With DFT (PBE), we obtain for Heusler Co2MnSi in Fm-3m a cell volume per atom of 11.1 Å³ per atom. When it is measured, the volume is 11.09 Å³/atom (diffraction).